Simulation summary

Within PET-OMAD-S (machine-learned potential), LuRu (space group Pm-3m) is found to have a volume per atom of 17.8 Å3/atom. Measurements on LuRu (Pm-3m) find a volume of 18.45 Å³/atom (diffraction).

Within DFT-PBEsol, SrClF (space group F-43m) is found to have a ρ_calc of 3.513 g/cm^3, a mean nearest-neighbour (NN) spacing of 2.794 angstrom, an average distance between F and its 4 nearest neighbours of 2.794 angstrom and an average distance between Cl and its 4 nearest neighbours of 2.794 angstrom.

Within DFT-PBEsol, trigonal AlGaAs₂ (space group P3m1) (+2.4% strain applied along the [0001] axis) is found to have a lowest Γ-point phonon frequency excluding acoustic modes (imaginary reported as negative) of 63.54 cm^-1, an orientation-averaged phonon thermal conductivity at 300 K of 30.95 W m⁻¹ K⁻¹, a lattice contribution to the thermal conductivity normal to the c axis at 300 K of 33.50 W m⁻¹ K⁻¹, a phonon thermal conductivity along the c-axis at 300 K of 25.85 W m⁻¹ K⁻¹ and an average lattice thermal conductivity of the isotopically pure crystal at 300 K of 31.38 W m⁻¹ K⁻¹. Experimentally, unstrained Al0.5Ga0.5As (alloy, F-43m) has a thermal conductivity of 11 W/(m K) (alloy).

tetragonal TaZrSi₂ (space group P4/mmm) was studied in MACE-MPA-0 (machine-learned potential) (remark: without LO-TO splitting), where its highest-frequency Γ mode without LO–TO splitting equals 370 cm^-1.

rock-salt AgBr (space group Fm-3m) was studied in r2SCAN+rVV10, where its calculated energy gap equals 1.19 eV. Experimentally, it has a band gap of 2.68 eV (0 K, indirect).

Within DFT-PBEsol, α-B (space group R-3m) (-3% biaxial strain in the (0001) plane, other dimensions held) (remark: doubtful) is found to have a conduction-band effective mass of 1.05 m₀. Experiment gives unstrained B (β-rhombohedral, R-3m) an electron mass of 4.5 m_e.

cubic CdCa₃O₄ (space group Pm3̄m) was studied in DFT-PBEsol, where its ΔH_f equals -2.59 eV per atom.

Within DFT-PBEsol, calcite-type InBO₃ is found to have a θ_D from elastic constants of 551.4 K.